{"compound": "CdZnMo2O8", "space_group": "P2", "system": "-0.8% biaxial strain in the (100) plane", "method": "PBEsol", "maximum first-shell Zn–neighbour separation r_max [Å]": 2.335, "strain along the (100) plane normal [%]": 0.830}
{"compound": "Ni2AsSb", "space_group": "#187", "system": "at 8 GPa", "method": "PBEsol+SOC", "density of states within about 0.2 eV of the Fermi energy [states/eV per atom]": 0.464, "mean Fermi speed [10⁵ m/s]": 6.052}
{"compound": "defect chalcopyrite ZnAl2Se4", "method": "PET-OMAD-S (machine-learned potential)", "Hill-averaged shear modulus GH [GPa]": 26.74, "modulus of elasticity (Hill average) [GPa]": 65.96, "c11 [GPa]": 61.10, "c12 [GPa]": 27.67, "c13 [GPa]": 31.43, "c33 [GPa]": 68.85}
{"compound": "Ga3AlSb4", "space_group": "Cm", "system": "Cm order with 46% unlike pairs", "method": "PBEsol", "atomic volume [Å^3/atom]": 28.7}
{"compound": "Ru2Rh3CoAl6", "space_group": "#47", "system": "-3% uniaxial strain along [001]", "method": "PBE", "calculated band gap Eg [eV]": 0.00}
{"compound": "PtS", "space_group": "#131", "system": "+1.5% biaxial strain in the (100) plane, other dimensions held", "method": "PBE", "calculated Eg^dir [eV]": 0.264, "measured": "PtS (tetragonal, B17, P42/mmc): band gap 0.64 eV (polycrystal, thermal gap, p-type)"}
{"compound": "In4B4As3Sb5", "space_group": "#25", "method": "r2SCAN", "density of states within about 0.4 eV of the Fermi energy [states/eV per atom]": 0.146}
{"compound": "Cs2Pb2Br3I3", "space_group": "Pmmm", "method": "PBEsol", "remark": "doubtful: it includes the strain energy of another functional's geometry", "ΔHf [eV/atom]": -1.26}
{"compound": "TiGePTe2", "system": "two-dimensional crystal", "method": "r2SCAN", "remark": "doubtful", "electron work function [eV]": 4.98}
{"compound": "fcc Ni", "method": "PBEsol", "remark": "doubtful", "mass per unit volume [g/cm^3]": 9.379, "measured": "density 8.9 g/cm³ (fcc, 298 K)"}
{"compound": "MgZn3O4", "space_group": "#38", "system": "+0.75% uniaxial strain along [001]", "method": "PBE", "calculated Eg^dir [eV]": 1.248, "measured": "Mg0.25Zn0.75O (alloy, wurtzite, P63mc): band gap 3.8 eV (film, 300 K, optical absorption)"}
{"compound": "wurtzite CuI", "method": "r2SCAN0", "calculated band gap Eg [eV]": 3.61, "measured": "CuI (γ, F-43m): band gap 3.1 eV (direct)"}
{"compound": "NbWCo4", "space_group": "P-6m2", "method": "PBEsol", "ΔHf [eV/atom]": -0.12}
{"compound": "Al2InGa3As6", "space_group": "#157", "system": "-0.8% biaxial strain in the (0001) plane", "method": "GFN1-xTB (tight binding)", "remark": "without LO-TO splitting", "maximum zone-center phonon frequency (no LO-TO splitting) [cm⁻¹]": 361}
{"compound": "BiIn2GaO6", "space_group": "#146", "method": "r2SCAN", "calculated band gap Eg [eV]": 2.17}
{"compound": "CdZnSeTe", "space_group": "#156", "system": "-1.5% uniaxial strain along [1-100]", "method": "PET-MAD-S 1.6 (machine-learned potential)", "remark": "without LO-TO splitting", "maximum zone-center phonon frequency (no LO-TO splitting) [cm⁻¹]": 202}
{"compound": "CoAu5Cu4", "space_group": "#74", "method": "PBE", "atomic volume [Å^3/atom]": 15.0}
{"compound": "B2 MgSc", "space_group": "#221", "system": "on the lattice of MgLu", "method": "rev-vdW-DF2", "density of states within about 0.2 eV of the Fermi energy [states/eV per atom]": 1.314, "mean Fermi speed [10⁵ m/s]": 3.102}
{"compound": "ZrTiO4", "space_group": "I-4m2", "method": "rigid-ion Morse (force field)", "atomic volume [Å^3/atom]": 12.9}
{"compound": "Si4GeCSn2", "space_group": "#6", "method": "PET-OMat-S (machine-learned potential)", "remark": "without LO-TO splitting", "maximum zone-center phonon frequency (no LO-TO splitting) [cm⁻¹]": 617}
{"compound": "SrAgSF", "space_group": "#129", "system": "-2.4% uniaxial strain along [001]", "method": "PET-OMAD-S (machine-learned potential)", "strain energy per atom [meV atom⁻¹]": 1.562, "σ_uniaxial (tensile > 0) [GPa]": -1.152}
{"compound": "Ba2ZrRuO6", "space_group": "P4/mmm", "method": "r2SCAN", "net spin moment [μB/atom]": 0.22}
{"compound": "In2GaAlS6", "space_group": "#187", "method": "PBE", "ΔHf [eV/atom]": -0.62}
{"compound": "ZrMoN2", "space_group": "#164", "system": "+3% biaxial strain in the (11-20) plane, other dimensions held", "method": "optB86b-vdW", "remark": "doubtful", "mean Fermi speed [10⁵ m/s]": 3.194}